Calculated properties

At the r²SCAN level, CaSb2 (space group P21/m) shows a calculated band gap of 0.0 eV. In the lab, it shows a band gap of 0 eV (a metal, no gap).
At the PBE level, F₆FeKMn (space group F4̄3m, #216) shows a calculated band gap of 0.3 eV.